GGA-PBEsol gives TlPbI3 (thallium lead iodide) (Cmcm) a formation energy of -0.80 eV/atom. optB88-vdW predicts that Mo4S5Se3 (P3m1) (remark: doubtful: it includes the strain energy of another functional's geometry) has a formation energy of -0.92 eV/atom. r²SCAN gives Hg2SSe (Cm) (remark: doubtful) a formation energy of -0.21 eV/atom. GGA-PBEsol predicts that cadmium copper sulfide (CdCu4S5) (R3m) has a formation energy of -0.24 eV/atom. PET-OMAD-S (machine-learned potential) predicts that yttrium aluminum nitride (YAl2N3) (Immm) has a formation energy of -1.30 eV/atom. r²SCAN gives Sn2CSi5 (Pm) (remark: doubtful: it includes the strain energy of another functional's geometry) a formation energy of 0.34 eV/atom. DFT-LDA predicts that intermetallic TiCu (P-6m2) (remark: doubtful: it includes the strain energy of another functional's geometry) has a formation energy of 0.09 eV/atom. In the lab, TiCu (P4/nmm) shows a formation enthalpy of -22.25 kJ/mol, or -0.1153 eV/atom (calorimetry). SevenNet-l3i5 (machine-learned potential) predicts that indium gallium oxide (InGa3O6) (Cm) has a formation energy of -1.69 eV/atom. GGA-PBE predicts that calcium osmium selenide (CaOsSe3) (I4/mcm) has a formation energy of -0.51 eV/atom. GGA-PBE predicts that titanium aluminum nitride (Ti3AlN) (Pm-3m) (remark: doubtful: it includes the strain energy of another functional's geometry) has a formation energy of -0.95 eV/atom. GGA-PBE predicts that AgPNCl (R3m) (remark: doubtful: it includes the strain energy of another functional's geometry) has a formation energy of 0.36 eV/atom. GGA-PBEsol gives intermetallic Fe5Co6Pt2Ni (P4mm) a formation energy of -0.03 eV/atom. GGA-PBE gives CoAuSi2As2 (R3m) (remark: doubtful: it includes the strain energy of another functional's geometry) a formation energy of 0.13 eV/atom. GGA-PBE gives gallium aluminum oxide (Ga3AlO6) (Cm) a formation energy of -2.13 eV/atom. PET-OMat-S (machine-learned potential) predicts that scandium yttrium nitride (Sc2YN3) (I4/mmm) has a formation energy of -1.85 eV/atom. PBE+D3(BJ) predicts that Na2Se3 (sodium triselenide) (Cmc21) has a formation energy of -0.73 eV/atom.